DFT results

[CHGNet 0.3.0 (machine-learned potential)] Pb2NbIrO6 (P4/mmm), P4/mmm order with 33% unlike pairs: volume = 14 Å^3/atom
[DFT (PBEsol)] CuFeGa2Ir2Ti2 (P-4m2, No. 115), P-4m2 order with 100% unlike pairs: volume = 13 Å^3/atom
[DFT (r2SCAN)] Au4Cu4Ge (I4/mmm, No. 139): volume = 15 Å^3/atom
[r2SCAN+D3(BJ)] HgO (P3221): volume = 16 Å^3/atom; vs experimental value: HgO (Imm2): volume 16.13 Å³/atom (diffraction)
[hybrid DFT (HSE06)] TiVInC (P63mc): volume = 14 Å^3/atom
[DFT (PBEsol)] Ca2CrO4 (I4/mmm), spins alternating (101) planes: volume = 11 Å^3/atom
[DFT (r2SCAN)] Nb7Ru (Im-3m), +1.5% uniaxial strain along [001]: volume = 17 Å^3/atom
[BEEF-vdW] PdS (palladium monosulfide) (P63/mmc, No. 194): volume = 17 Å^3/atom; vs experimental value: PdS (P42/m): volume 17.07 Å³/atom (diffraction)
[rev-vdW-DF2] ordered In2SSe1.5Te0.5 (Pm, No. 6): volume = 27 Å^3/atom
[DFT (r2SCAN)] BaO8Sb5 (P4/m, No. 83): volume = 17 Å^3/atom
[rVV10] C6FI2N3O6 (C2, No. 5), +2% uniaxial strain along [001]: volume = 16 Å^3/atom
[DFT (PBEsol)] GeInZr2 (P4/mmm, No. 123): volume = 20 Å^3/atom
[DFT (r2SCAN)] BaO8P2Sc (P-3m1, No. 164): volume = 15 Å^3/atom
[DFT (PBEsol)] La2CrCo3P4 (P-4m2): volume = 15 Å^3/atom
[PET-MAD-S 1.6 (machine-learned potential)] BaMgNi5P2 (P4/mmm): volume = 16 Å^3/atom
[DFT (r2SCAN)] ordered InAs0.75Sb0.25 (R3m, No. 160): volume = 30 Å^3/atom
[DFT (r2SCAN)] AuZn5 (P-62m, No. 189): volume = 15 Å^3/atom
[SG4] CaGaLaSn (Amm2, No. 38): volume = 28 Å^3/atom
[DFT (LDA)] Ag (metallic silver) (I4/mmm, No. 139): volume = 16 Å^3/atom; vs experimental value: Ag (Fm-3m): volume 16.87 Å³/atom (diffraction)
[DFT (r2SCAN)] high quartz (silicon(IV) oxide): volume = 14 Å^3/atom; vs experimental value: volume 13.23 Å³/atom (diffraction)
[rVV10] C10H20MgO12 (P-1, No. 2): volume = 9 Å^3/atom; vs experimental value: volume 8.84 Å³/atom (296 K, diffraction)
[PET-MAD-S 1.6 (machine-learned potential)] Ge4VW (C2/m, No. 12), -1.6% biaxial strain in the (100) plane: volume = 14 Å^3/atom
[hybrid DFT (HSE06)] SbAl7P2As6 (Pm): volume = 23 Å^3/atom
[PET-OMat-S (machine-learned potential)] Cu2Fe3Ir3 (Cmmm, No. 65): volume = 13 Å^3/atom